| crystal | symmetry | system | experiment | method | result |
|---|---|---|---|---|---|
| SrPbCu4O4 (strontium lead copper oxide) | P2/c | - | - | r²SCAN+U | E_f -1.2 eV atom⁻¹ |
| HfTaC2 (hafnium tantalum carbide) | R-3m | - | Ta0.5Hf0.5C (alloy, rock salt, Fm-3m): density = 13.6 g/cm³ (X-ray diffraction) | DFT-r2SCAN | crystallographic density Dx 13.58 g/cm³; energy relative to competing phases -15 meV atom⁻¹; E_coh per atom 8.32 eV atom⁻¹; electronic DOS g(EF) 0.27 per eV per atom |
| Li-Pt-In compound Li2PtIn | F-43m | - | - | DFT-PBEsol | crystallographic density Dx 8.63 g/cm³; electronic DOS g(EF) 0.35 per eV per atom |
| Pt2TiO6 (platinum titanium oxide) | P21212 | - | - | r²SCAN+U, quasi-harmonic to first order | orientation-averaged CLTE at room temperature calculated with r²SCAN+U 5.0 ppm/°C; average linear CTE (300–1000 K, r2SCAN+U) 6.5 ppm/°C; r2SCAN+U Grüneisen parameter γ at room temperature 1.20; product of volumetric thermal expansion coefficient and isothermal bulk modulus at room temperature (r2SCAN+U) 3.33 MPa/K |
| Al2TiSn3Ta2O16 | P2 | - | - | DFT-r2SCAN | incompressibility 216 GPa |
| Sr3LuBi3 | P213 | temperature: 600, bands: hse06, carriers: holes, doping: 19 | - | strained cells' stresses (r²SCAN+rVV10) | input longitudinal modulus for the AMSET calculation 66 GPa |
| Li2Cd3SiTe3S3 | P1 | - | - | DFT-r2SCAN | volume 26 A^3/atom |
| K2ZnSb (potassium zinc antimonide) | R3m | - | - | DFT-r2SCAN | spectral width of the hyperbolic region 0.39 eV; C* 18; CIELAB L* 64; CIE a* -11; CIELAB b* 15; lowest plasma energy Ep over electric-field directions 0.63 eV |
| Sc-Ni compound ScNi | Pm-3m | - | volume = 15.94 Å³/atom (diffraction) | r²SCAN, at 300 K with vibrations | mean atomic volume at room temperature (r²SCAN, lattice vibrations included) 15.76 A^3/atom |
| Ru2Si (ruthenium silicide) | Pnma | - | - | phonons alone in r²SCAN, at 300 K | electron λ_mfp (300 K, r2SCAN, any SOC correction applied) 3.6 nm; intrinsic (phonon-limited) resistivity ρ at room temperature 39.04 μΩ·cm |
| MoOS | R3m | - | - | r²SCAN+rVV10 | computed VBM–CBM gap 0.9 eV |
| Ti2NbB6 (titanium niobium boride) | R-3m | - | - | DFT-r2SCAN | incompressibility 274 GPa |
| CuGaGe2P4 | I-4 | temperature: 300 | - | Boltzmann equation in PET-MAD, on a structure that the potential relaxed and DFT didn't | Tr(κL)/3 at room temperature (BTE, ML interatomic potential) 34.17 W m-1 K-1; largest principal value of the lattice thermal conductivity tensor at room temperature (machine learning interatomic potential, phonon BTE) 34.44 W m-1 K-1; LTC in the most thermally resistive direction at room temperature from the phonon Boltzmann equation with MLIP force constants 33.61 W m-1 K-1; κL anisotropy (max/min) at room temperature from the phonon BTE with an ML potential 1.02; directionally averaged lattice thermal conductivity κL of the isotopically pure crystal at room temperature from the phonon BTE with an ML potential 36.07 W m-1 K-1; MLIP-predicted mean relative line width of the phonon modes at room temperature from the Peierls-Boltzmann equation 0.90 % |
| stannite Cu2HgSnTe4 | - | (001) face | - | DFT-r2SCAN | surface formation energy 0.3 J/m^2 |
| Ca2(O2)Cl2 | C2/m | - | - | BSE on r²SCAN | O K-edge linear dichroism 15.69 Mb; Bethe-Salpeter exciton binding energy Eb of the first O 1s absorption peak 4.7 eV |
| LuB3O6 | Ibam | - | - | DFT-r2SCAN | net magnetization 0.0 Bohr magnetons per atom |
| SrCdSn2O6 (strontium cadmium tin oxide) | R-3 | - | - | DFT-HSE06 | computed direct band gap 3.31 eV |
| Y2Ge3 (yttrium germanide) | Fmmm | - | - | DFT-r2SCAN | net magnetization 0.0 Bohr magnetons per atom |
| Cs2TlAs3P4 | Cmc21 | (101) surface | - | r²SCAN+rVV10 | surface formation energy 0.3 J/m^2 |
| BAsO3 | Pna21 | - | - | DFT-r2SCAN | crystallographic density Dx 3.24 g/cm³; E_coh per atom 5.36 eV atom⁻¹ |
| LuMg2N2 (lutetium magnesium nitride) | P-3m1 | spin-orbit: if heavy | - | Ziman's formula (on r²SCAN's electron-phonon coupling, with PBEsol's spin-orbit correction) | r2SCAN phonon-limited temperature coefficient of resistivity α at room temperature with any correction for spin-orbit coupling 0.426 % per K |
| Hf-Mn-Fe compound HfMnFe4 | F-43m | - | - | phonons alone in PBEsol, with the spins held in order, at 300 K | intrinsic (phonon-limited) resistivity ρ at room temperature 19.15 μΩ·cm; phonon-limited electron mean free path at room temperature 6.8 nm |
| KBa4Be4V2O6(BO3)4ICl2 | P42nm | - | - | DFT-PBEsol | maximum longitudinal piezoelectric stress coefficient 0.82 C/m²; maximum longitudinal piezoelectric strain coefficient 11.5 pC/N; largest g33 over all crystal orientations 132.2 mV m/N; maximum shear piezoelectric coefficient 9.5 pC/N; dh 9.1 pC/N; maximum thickness-mode coupling k_t² for longitudinal bulk acoustic waves 10.2 % |
| BaAu6O4 | Fm-3m | - | - | DFT-r2SCAN | volume 31 A^3/atom |